DFT results

Compound; Space group; Case; Functional; Remark; Result; measured
cubic lithium arsenide; Fm-3m; -; revPBE+D3(BJ); without LO-TO splitting; highest phonon wavenumber at q = 0 (without LO–TO splitting) 450 cm⁻¹; -
trigonal zirconium(IV) sulfide; P-3m1; -2.25% biaxial strain in the (0001) plane, other dimensions held; PBE+D3(BJ); -; "lowest q = 0 optical phonon frequency ν_opt (minus sign if imaginary) 159.4 cm⁻¹; average ε∞ 11.38"; unstrained ZrS2 (P-3m1): electronic permittivity = 9.23 (in the basal plane, infrared reflectivity)
orthorhombic BaSrRu₂O₆; Imm2; +6.75% shear strain between [001] and [100]; DFT-PBE; -; "mean nearest-neighbour (NN) spacing 2.135 angstrom; shortest O–X distance (X in the first shell) 1.967 angstrom; longest O bond length in the first coordination shell 2.083 angstrom"; -
rhombohedral Ti₂Ni₂InP; R3m; -; PET-OMat-S+D3(BJ) (machine-learned potential); -; bulk modulus B0 143 GPa; -
rhombohedral ordered Ge₀.₁₂₅Si₀.₈₇₅; R3m; -; DFT-PBE; -; hole effective mass (harmonic mean over directions) 0.205 m0; -
trigonal CdZn₅S₅Te; P3m1; -; MACE-MPA-0 (machine-learned potential); -; bulk modulus B0 57 GPa; -
monoclinic Hf₅C₅O₂; C2/m; -; DFT-PBEsol; -; formation energy per atom -1.36 eV atom⁻¹; -
rhombohedral ZnSnS₂; R-3m; -; WC; -; "G_Hill 29.09 GPa; VRH Young's modulus 77.75 GPa; single-crystal elastic constant C11 108.5 GPa; single-crystal elastic constant C12 60.70 GPa; single-crystal elastic constant C13 64.70 GPa; single-crystal elastic constant C33 117.0 GPa"; -
Ge2SiC; R3m; at 3 GPa; DFT-PBE; -; "D_calc 4.890 g cm⁻³; mean nearest-neighbour (NN) spacing 2.060 angstrom; shortest C–X distance (X in the first shell) 1.840 angstrom; longest C bond length in the first coordination shell 2.045 angstrom"; -
monoclinic titanium orthosilicate; P2; -; DFT-PBE; doubtful; hole effective mass (harmonic mean over directions) 2.268 m0; -
germanium-IV; -; -; GFN1-xTB (tight binding); -; average volume per atom 22.6 A^3/atom; Ge (Fd-3m): volume = 22.63 Å³/atom (diffraction)
monoclinic Sn₄PbGeS₆; C2/m; -; DFT (r2SCAN); -; average nearest-neighbor distance at the 6-coordinate S site 2.916 angstrom; -